Calculated properties

Sr3In3Si2TaO14 (space group P321)
functional: SevenNet-l3i5+D3(BJ) (machine-learned potential)
min. optical phonon freq. at Γ (imag. as negative): -66.04 1/cm

fcc aluminum, (001)-plane biaxial strain: +2%, cell clamped out of plane
functional: PBEsol+D3(BJ)
electronic density of states near the Fermi level (within about 0.2 eV): 0.385 states/eV per atom
average Fermi velocity: 14.92 10⁵ m/s
average of the two in-plane principal stresses (tension taken as positive): 4.043 GPa

Ca5As3H (space group P63/mcm), +2% biaxial strain in the (0001) plane, other dimensions held
functional: GGA-PBEsol
remark: doubtful
electron band mass: 0.93 m_e

Ti2WC2Si (space group P63mc)
functional: LAK
remark: doubtful: it includes the strain energy of another functional's geometry
formation energy per atom: -0.59 eV/atom

Ba3TiO5 (space group I4/mcm)
functional: GGA-PBE
atomic volume: 18.3 Å³ per atom

alpha-iron(III) fluoride, +3% (0001) biaxial strain
functional: HSE03
net magnetization: 0.00 Bohr magnetons per atom

In2SbBr, atomically thin sheet
functional: vdW-DF-C09
remark: doubtful
directional harmonic mean hole mass ⟨1/m_h*⟩⁻¹: 0.672 m_e

ZrTiH4 (space group C2/m), -1% biaxial strain in the (001) plane
functional: GGA-PBE
atomic volume: 8.2 Å³ per atom

TiHfCN (space group R3m)
functional: GGA-PBEsol
atomic volume: 10.8 Å³ per atom

2H-gallium antimonide, +1% (10-10) biaxial strain
functional: PET-OMat-S (machine-learned potential)
min. optical phonon freq. at Γ (imag. as negative): 40.09 1/cm

Al2Ga2P3As (space group Pm), -0.8% uniaxial strain along [100]
functional: GGA-PBEsol
directional harmonic mean hole mass ⟨1/m_h*⟩⁻¹: 0.302 m_e
ΔE vs. the undeformed cell: 0.702 meV per atom
uniaxial tensile stress (negative in compression): -1.276 GPa

Ta2WMo3C6 (space group Cm), under uniaxial strain of +1.5% in the [001] direction
functional: GGA-PBE
lattice constant a: 9.896 Å
length of lattice vector b: 4.383 Å
c-axis length: 6.312 Å
density: 11.60 g/cc
average nearest-neighbour interatomic distance: 2.150 Å
distance from molybdenum to the closest atom in its first coordination shell: 2.081 Å

simple cubic bismuth
functional: PBEsol+D3
electronic density of states near the Fermi level (within about 0.2 eV): 0.559 states/eV per atom
average Fermi velocity: 16.66 10⁵ m/s

RbZn2AsS (space group I-4m2)
functional: PBE+D3(BJ)+U
electron band mass: 0.10 m_e

Si2CGe (space group P3m1)
functional: DFT-LDA
atomic volume: 14.6 Å³ per atom

manganese selenide (MnSe) (space group R-3m)
functional: GGA-PBEsol
atomic volume: 18.6 Å³ per atom
expt.: MnSe (P63mc): volume 24.70 Å³/atom (diffraction)

TiPd5 (space group F-43m)
functional: PET-OMat-S (machine-learned potential)
atomic volume: 16.1 Å³ per atom

TiW6 (space group Fmmm), -1.2% biaxial strain in the (001) plane
functional: EAM (force field)
ΔE vs. the undeformed cell: 7.700 meV per atom
average of the two in-plane principal stresses (tension taken as positive): -6.544 GPa

GdMn2F8 (space group I-42m)
functional: PBE+U
formation energy per atom: -3.37 eV/atom

Cd3HgZn2Te6 (space group P3m1), under 3 GPa
functional: GGA-PBE
volumetric change: -6.639 %

Ta2V3Si3 (space group Ibam)
functional: GGA-PBE
atomic volume: 14.3 Å³ per atom

Ba2TaZrO6 (space group P4/mmm)
functional: PBE+rVV10L
electronic density of states near the Fermi level (within about 0.2 eV): 0.195 states/eV per atom

silicon disulfide (SiS2) (space group C2)
functional: GGA-PBE
calculated minimum direct band gap: 2.401 eV

Mg6S5Te (space group P3m1)
functional: GGA-PBEsol
atomic volume: 24.1 Å³ per atom

LuAuGe (space group P63mc)
functional: revPBE
remark: doubtful
electronic density of states near the Fermi level (within about 0.2 eV): 0.148 states/eV per atom

InAlSb2 (space group P3m1)
functional: PET-OMAD-S (machine-learned potential)
atomic volume: 31.7 Å³ per atom

D03 Mn3Ga, +1% (001) biaxial strain
functional: GGA-PBE
remark: not the ground state
atomic volume: 11.9 Å³ per atom

TaNbAl6 (space group P4/mmm), +1% (001) biaxial strain
functional: MACE-MPA-0 (machine-learned potential)
atomic volume: 15.6 Å³ per atom

CdZnNbVO7 (space group P1), -2% (001) biaxial strain
functional: GGA-PBE
electron band mass: 1.95 m_e

rhombohedral indium monoselenide, under uniaxial strain of -3% in the [0001] direction
functional: r2SCAN+D4
atomic volume: 29.2 Å³ per atom

GeSi2N4 (space group P21/m), under uniaxial strain of +0.5% in the [001] direction
functional: GGA-PBE
electron band mass: 0.42 m_e

Ga2SiO5 (space group Pnnm)
functional: HSE06@PBE
calculated minimum direct band gap: 4.967 eV